{"compound": "tetragonal SrTiO3", "method": "PBEsol", "calculated lowest direct band-gap energy E_dir [eV]": 1.977, "experiment": "band gap 3.26 eV (perovskite, single crystal, 3 K, optical absorption)"}
{"compound": "tetragonal Li2Ga2SiGe", "space_group": "#115", "method": "r2SCAN", "lattice parameter a [Å]": 4.158, "c [Å]": 5.888}
{"compound": "chalcopyrite ZnGeAs2", "space_group": "I-42d", "method": "r2SCAN", "calculated Eg [eV]": 0.60, "experiment": "band gap 1.15 eV (chalcopyrite, 300 K)"}
{"compound": "tetragonal ScNi2Si2", "space_group": "#139", "system": "point defect Ni(Si) (q = 0), 25-atom cell, from the pure elements", "method": "PBE", "defect formation enthalpy ΔHf [eV]": 1.46}